{"compound": "Zr4NO", "space_group": "Cmmm", "method": "DFT (r2SCAN)", "volume [A^3/atom]": 16.1}
{"compound": "C10H8BCl2N2", "space_group": "P-1", "method": "r2SCAN+D3(BJ)", "volume [A^3/atom]": 10.9, "expt.": "volume = 11.18 Å³/atom (100 K, diffraction)"}
{"compound": "PtSeS", "space_group": "Pm", "system": "Pm order with 46% unlike pairs", "method": "rev-vdW-DF2", "volume [A^3/atom]": 20.4}
{"compound": "Sr2YO3F", "space_group": "P4/nmm", "method": "SevenNet-0+D3(BJ) (machine-learned potential)", "volume [A^3/atom]": 17.3}